Calculated properties

HSE run on Cd3Se2Te (P3m1), +3% (0001) biaxial strain, out-of-plane dimension fixed finished: lowest zone-centre optic mode frequency (negative when imaginary) = 21.88 1/cm
r²SCAN run on SrMgPdGe2 (I-4m2), +3% shear deformation between [100] and [001] finished: lowest zone-centre optic mode frequency (negative when imaginary) = 85.34 1/cm
GGA-PBEsol run on LaBi2 (Pnma) finished: lowest zone-centre optic mode frequency (negative when imaginary) = 39.24 1/cm
r²SCAN run on Hf4Nb4ZnIn (Cmmm) finished: lowest zone-centre optic mode frequency (negative when imaginary) = 72.77 1/cm
GGA-PBEsol run on In2AlAs2P (Cm) finished: lowest zone-centre optic mode frequency (negative when imaginary) = 58.29 1/cm
r²SCAN run on YAlN2 (P3m1), (10-10)-plane biaxial strain: -1% finished: lowest zone-centre optic mode frequency (negative when imaginary) = 176.2 1/cm, mean phonon thermal conductivity κ_ph at a temperature of 300 K = 20.53 W/(m K), lattice contribution to the thermal conductivity normal to the c axis at 300 K = 21.93 W/(m K), c-axis lattice thermal conductivity at 300 K = 17.74 W/(m K), mean κ_lat of the monoisotopic crystal at T = 300 K = 20.54 W/(m K)
r²SCAN run on Mg2Zn4Se5Te (P3m1) finished: lowest zone-centre optic mode frequency (negative when imaginary) = 25.41 1/cm
GGA-PBEsol run on ZrInAl2 (P4/mmm) finished: lowest zone-centre optic mode frequency (negative when imaginary) = 126.1 1/cm, phonon resistivity ρ_ph perpendicular to c at T = 300 K = 15.66 μΩ cm, e-ph resistivity at 300 K (I ∥ c) = 13.45 μΩ cm, λ = 0.514, conduction-electron mean free path at 300 K = 7.112 nm
GGA-PBEsol run on AgPdH3 (P63/mmc), on the lattice of KPdH3 finished: lowest zone-centre optic mode frequency (negative when imaginary) = -449.4 1/cm
GGA-PBEsol run on TaNbBi2 (Pmm2), -1% biaxial strain in the (010) plane finished: lowest zone-centre optic mode frequency (negative when imaginary) = 40.12 1/cm
r2SCAN+D3(BJ) run on ordered Rb0.5Li0.5Cl (Cmcm) finished: lowest zone-centre optic mode frequency (negative when imaginary) = 30.95 1/cm, mean electronic dielectric constant ε_∞ = 2.415, directionally averaged long-wavelength refractive index = 1.554
GGA-PBEsol run on Ba2Cd3AuGe4 (C222) finished: lowest zone-centre optic mode frequency (negative when imaginary) = 21.27 1/cm
GGA-PBEsol run on Ga2GeS (I-42d), 4 GPa finished: lowest zone-centre optic mode frequency (negative when imaginary) = 64.13 1/cm
GGA-PBEsol run on Zr3Sc3Ru2Pd4 (I4/mmm), +1.6% (110) biaxial strain, out-of-plane dimension fixed finished: lowest zone-centre optic mode frequency (negative when imaginary) = 66.95 1/cm
GGA-PBEsol run on TaWInC (P-6m2) finished: lowest zone-centre optic mode frequency (negative when imaginary) = 51.90 1/cm, phonon resistivity ρ_ph perpendicular to c at T = 300 K = 21.29 μΩ cm, e-ph resistivity at 300 K (I ∥ c) = 100.4 μΩ cm, λ = 0.552, conduction-electron mean free path at 300 K = 4.611 nm
PET-MAD-S 1.6 (machine-learned potential) run on CaPtN (P42/mmc) finished: lowest zone-centre optic mode frequency (negative when imaginary) = 57.26 1/cm
PET-OMat-S (machine-learned potential) run on AgCdInSe3 (Cm) finished: lowest zone-centre optic mode frequency (negative when imaginary) = 29.43 1/cm
GGA-PBEsol run on NbCu3 (I4/mmm) finished: lowest zone-centre optic mode frequency (negative when imaginary) = 171.6 1/cm
rev-vdW-DF2 run on 2H-WSe2, 0.5 GPa finished: lowest zone-centre optic mode frequency (negative when imaginary) = 23.92 1/cm, mean phonon thermal conductivity κ_ph at a temperature of 300 K = 35.34 W/(m K), lattice contribution to the thermal conductivity normal to the c axis at 300 K = 51.31 W/(m K), c-axis lattice thermal conductivity at 300 K = 3.387 W/(m K), mean κ_lat of the monoisotopic crystal at T = 300 K = 37.95 W/(m K) [expt.: WSe2 (P63/mmc) at ambient pressure: thermal conductivity 40 W/(m K) (in the basal plane, 295 K, time-domain thermoreflectance), thermal conductivity 2.45 W/(m K) (along c, 295 K, time-domain thermoreflectance)]
SevenNet-0 (machine-learned potential) run on YSbO2F2 (P-4m2) finished: lowest zone-centre optic mode frequency (negative when imaginary) = -128.7 1/cm
r²SCAN run on Sc2Te (P6_3mc) finished: lowest zone-centre optic mode frequency (negative when imaginary) = 52.11 1/cm
LDA run on BSF (P2_1/m) finished: lowest zone-centre optic mode frequency (negative when imaginary) = 86.74 1/cm
LDA run on ZnY3N (Pmmm) finished: lowest zone-centre optic mode frequency (negative when imaginary) = 66.47 1/cm
AM05 run on ordered PbS0.5Se0.5 (I4_1/amd), 3 GPa finished: lowest zone-centre optic mode frequency (negative when imaginary) = 37.66 1/cm